Computed values

With HSE06 with spin-orbit coupling, we obtain for Rb$_{2}$CuAuCl$_{6}$ (No. 139) an offset of the smallest direct gap above the band gap from the HSE06 hybrid functional with spin-orbit interaction of 0.06 eV.
With r2SCAN, we obtain for VFeCo2 (Fm-3m) a largest atomic magnetic moment of 3.13 μB, a saturation magnetization of 1.64 T, an unsigned degree of spin polarisation at E$_{F}$ of 41 % and a magnetic energy difference ΔE = E$_{other}$ − E$_{FM}$ (lowest-energy other order) of 119 meV per magnetic atom.
With r2SCAN+rVV10, we obtain for wurtzite-derived Mg2SbN3 (Cmc21) a total magnetic moment per atom of 0.00 Bohr magnetons per atom.
With r2SCAN, we obtain for Mg3(BO3)F3 (P63/m) a theoretical density of 3.02 g/cm3, an energy above the convex hull of competing phases of -21 meV atom⁻¹ and an E$_{coh}$ of 5.59 eV/atom. As measured, it has a density of 2.98 g/cm³ (fluoborite, natural mineral).
Calculations on Li2MnSn (F-43m) with r2SCAN yield a theoretical density of 4.43 g/cm3 and an E$_{coh}$ of 2.73 eV/atom.
With r2SCAN, we obtain for L12 TaRh$_{3}$ a shear modulus of 165 GPa and a Young's modulus E of 416 GPa.
Calculations on CoFeF$_{8}$ (No. 2) with r2SCAN+U yield a volume per atom of 12.4 Å³/atom.
Calculations on MgAuGa (No. 62) with r2SCAN yield a total magnetic moment per atom of 0.00 Bohr magnetons per atom.
Calculations on LuSiSe$_{3}$ (No. 148) with HSE06 yield a calculated band gap E$_{g}$ of 2.29 eV.
Calculations on Li$_{2}$RuO$_{4}$ (No. 7) with HSE06 yield a calculated band gap E$_{g}$ of 2.60 eV.
With r2SCAN, we obtain for Hg$_{2}$SO$_{4}$ (No. 13) a volume per atom of 16.9 Å³/atom. As measured, Hg2SO4 (P2/c) has a volume of 16.59 Å³/atom (295 K, diffraction).
Calculations on RbCr(C$_{2}$O$_{4}$)$_{2}$·2H$_{2}$O (No. 12) with r2SCAN+U (remark: the magnetic order is undecided) yield a largest atomic magnetic moment of 2.44 μB, a saturation magnetization of 0.14 T and a magnetic energy difference ΔE = E$_{other}$ − E$_{FM}$ (lowest-energy other order) of 0.0 meV per magnetic atom.